Simulation summary

Task: estimate the r2SCAN+rVV10 result for monoclinic W2O3I4 (C2/m, monoclinic).
Answer: density 6.61 g/cc, energy relative to competing phases 9 meV/atom, cohesion energy 4.59 eV per atom and density of states at the Fermi level 0.27 per eV per atom

Q: What does r2SCAN+rVV10 give for tetragonal In3CdCs (I4mm, tetragonal)?
A: The computed electronic band gap is 0.00 eV.

Q: What does r2SCAN give for a (100) slab of L12 Ag3Mg (Pm-3m, cubic)?
A: The surface energy γ is 1.00 J m-2.

Task: estimate the Boltzmann equation in r2SCAN result for tetragonal tantalum borate (TaBO4) (I4_1/amd, tetragonal).
Answer: coherence fraction κ_C/(κ_P + κ_C) at 300 K from r2SCAN BTE calculations 1.00 %, ratio of largest to smallest principal lattice thermal conductivity at 300 K from the phonon Boltzmann equation at the r²SCAN level 1.21, minimum principal component of κ_ph(300 K) from the BTE at the r²SCAN level 43.14 W/(m·K), mean fractional phonon linewidth at T = 300 K from r²SCAN Boltzmann transport calculations 0.60 % and r²SCAN-calculated mean κ_ph at 300 K 46.1 W/(m·K)

Q: What does r2SCAN give for Bi2Ga4O9 (P21212)?
A: The B_0 is 102 GPa.
In the lab, Bi2Ga4O9 (Pbam) shows a bulk modulus of 102 GPa (synchrotron powder XRD in diamond anvil cell).

Q: What does r2SCAN+U, Reuss's bound at 300 K give for wolframite-type nickel tungstate?
A: The K_R (300 K, r2SCAN+U) is 166.1 GPa.
In the lab, it shows a bulk modulus of 137 GPa (monoclinic wolframite, powder, high-pressure synchrotron XRD).

Task: estimate the r2SCAN+U result for monoclinic V4Ni2O9 (Cc, monoclinic).
Answer: density 5.20 g/cc and energy relative to competing phases 21 meV/atom

Q: What does PBEsol give for the (10-2) surface of InNb3O9 (P21)?
A: The surface energy γ is 0.71 J m-2.

Q: What does phonons at Γ and the response to a field (r2SCAN+rVV10) give for zinc-blende AlAs (F-43m)?
A: The ε_s (AMSET input) is 10.2 and the effective polar optical phonon energy is 50 meV.

Q: What does r2SCAN give for a (11-26) slab of rhombohedral Ti3N2 (R-3c, rhombohedral)?
A: The electron work function is 3.20 eV.

Task: estimate the Boltzmann equation in r2SCAN+rVV10, with Be's mass set to 65 result for monoclinic Be2MgTe3 (Cc, monoclinic) (temperature: 300, mass of: Be, mass: 65.0).
Answer: relative coherence contribution to the lattice thermal conductivity at 300 K (BTE, r2SCAN, one element's mass changed) 1.00 %, Γ_4ph/Γ_total of heat-carrying phonons at 300 K (r2SCAN, BTE, mass of one element changed) 9.0 %, phonon mean free path at 50% cumulative lattice thermal conductivity at 300 K (BTE, r2SCAN, one element's mass changed) 120.1 nm, κ_L along a at 300 K (BTE, r2SCAN, one element's mass modified) 10.50 W/(m·K), b-axis lattice thermal conductivity at 300 K (BTE, r2SCAN) with the atomic mass of one element changed 9.96 W/(m·K) and c-axis lattice thermal conductivity at 300 K from the Boltzmann transport equation in r2SCAN with the atomic mass of one element altered 10.48 W/(m·K)

Q: What does HSE06, of the electrons alone, at long wavelengths give for tetragonal ZnLi2GeS4 (I-4, tetragonal)?
A: The birefringence is 0.066 and the refractive index is 2.107.

Q: What does HSE06 give for trigonal Bi2Mg2Sr (P-3m1, trigonal)?
A: The computed direct band gap is 1.06 eV.

Task: estimate the HSE06 result for rhombohedral gallium(II) sulfide (GaS) (R-3m, rhombohedral).
Answer: computed direct band gap 2.59 eV
Experimentally, GaS (3-layer polytype, R-3m) has a band gap of 2.55 eV (film, room-temperature photoluminescence).

Task: estimate the harmonic phonons (r2SCAN+U, with PBEsol+U's Born charges) result for monoclinic VMn2O5 (C2/m, monoclinic).
Answer: minimum Γ-point optical phonon frequency using r2SCAN with a Hubbard U correction (imaginary modes negative) 95 cm^-1, r2SCAN+U maximum zone-center phonon frequency without the nonanalytic correction 929 cm^-1, r2SCAN+U frequency of the lowest cell-doubling zone-boundary phonon (imaginary modes listed as negative) 33 cm^-1, lowest phonon frequency ω_min in r2SCAN+U (negative if imaginary, otherwise set to 0) 0 cm^-1, phonon ω_max (r2SCAN+U) 991 cm^-1 and average phonon frequency (r2SCAN+U) 371 cm^-1

Task: estimate the r2SCAN result for Ca3Hg (Pnma).
Answer: computed electronic band gap 0.00 eV